DFT results

[r²SCAN+U] K₃MnO₃ [P2₁/c, monoclinic]: volume = 18.1 Å³ per atom [experiment: volume 18.13 Å³/atom (diffraction)]